At the r²SCAN level, cubic Ba8Hf3Sb4O24 (Pm-3m) shows a magnetic moment of 0.00 μB/atom. At the GGA-PBEsol level, tetragonal Ti6C5O (P4/mmm) shows a volume of 9.8 Å³/atom. According to HSE, delafossite AgScO2 (R-3m) has a theoretical band gap of 3.51 eV. As measured, AgScO2 (R-3m) has an optical gap of 3.8 eV (powder, diffuse reflectance). According to the study of doping limits (r2SCAN, against HSE06's band edges), RbBiO3 (R-3) has a p-type doping limit above the valence-band top of 1.85 eV and a n-type doping limit below the conduction-band bottom of -1.26 eV.